Calculated properties

Calculations on A-type Y2O3 (P-3m1) with GW (G0W0@r²SCAN) yield a calculated min. direct gap of 6.51 eV, a quasi-particle pole strength at the valence band top of 0.77, a quasi-particle pole strength at the conduction band bottom of 0.84, a calculated band gap in the presence of spin-orbit coupling of 6.33 eV and a calculated direct gap E<sub>g</sub>,dir with spin-orbit coupling included of 6.51 eV. Measurements on Y2O3 (Ia-3) find a band gap of 5.6 eV (approximate). Measurements on Y2O3 (cubic bixbyite, Ia-3) find an optical gap of 5.71 eV (powder, diffuse reflectance).
With HSE06, we obtain for PaMn<sub>2</sub>AcO<sub>8</sub> (I-4) a calculated min. direct gap of 2.74 eV and a calculated band gap in the presence of spin-orbit coupling of 2.60 eV.
With r²SCAN+rVV10, we obtain for C7H8Cl3N4ORe (P-1) a calculated min. direct gap of 1.41 eV and a calculated band gap in the presence of spin-orbit coupling of 1.32 eV.
Calculations on NbCrCa<sub>2</sub>O<sub>6</sub> (P2<sub>1</sub>/c) with HSE06 yield a calculated min. direct gap of 3.79 eV.